Computed values

Crystal  Symmetry  Case  Theory  Remark  Result  expt.
tetragonal scandium lead tantalum oxide (ScPb2TaO6)  P4/mbm, #127  under uniaxial strain of -2% in the [100] direction  DFT-r2SCAN  -  elastic strain energy 4.026 meV per atom; uniaxial stress σ (positive in tension) -4.604 GPa  -
tetragonal intermetallic Pd2AgSn  P4/mmm, #123  -  DFT-r2SCAN  -  electronic DOS in a window of about ±0.2 eV centered on the Fermi energy 0.576 states/eV per atom  -
Sr2RuAuZn6  C2/m  -  DFT-PBEsol  -  frequency of the lowest Γ-point optical mode (negative values denote imaginary frequencies) 29.65 cm⁻¹  -
scandium aluminum chloride (ScAlCl6)  -  atomically thin sheet, biaxial strain ε∥ = +1.5%  DFT-PBEsol  -  theoretical energy gap 3.81 eV  -
TaNb2MoS8  Pmm2  -0.5% uniaxial strain along [100]  rev-vdW-DF2  -  electronic DOS in a window of about ±0.4 eV centered on the Fermi energy 0.590 states/eV per atom; elastic strain energy 0.294 meV per atom; uniaxial stress σ (positive in tension) -0.880 GPa  -
trigonal intermetallic Nb3Mn5Co3Zn  P3m1, #156  under uniaxial strain of +0.75% in the [0001] direction  DFT-r2SCAN  doubtful  net magnetization 0.19 Bohr magnetons per atom  -
trigonal Se1 Sn2 Te3 Zn2  P3m1, #156  -  DFT-HSE06  -  theoretical energy gap 1.02 eV  -
ThCr2Si2-type BaCu2S2  -  -  PET-MAD-S 1.6 (machine-learned potential)  without LO-TO splitting  highest Γ-point phonon frequency 297 cm⁻¹  -
CaSn2O5  C2/c  -  DFT-HSE06  -  theoretical energy gap 3.31 eV  -
rhombohedral ZnSnF6 (zinc hexafluorostannate)  R-3, #148  -  DFT-PBEsol  -  cell parameter a 5.188 Å; c lattice constant 13.95 Å; crystallographic density Dx 4.568 g/cm^3; avg. NN distance rNN 1.993 Å  a = 5.216, c = 13.801 Å (diffraction)
monoclinic Bi3 O16 Sb1 V4  P2, #3  (100) plane strained biaxially by -0.8%  DFT-r2SCAN  -  V/N 13.2 Å3/atom  -
orthorhombic intermetallic NbRu4Al3  Cmmm, #65  -  PET-MAD-S 1.6 (machine-learned potential)  -  bulk modulus 201 GPa  -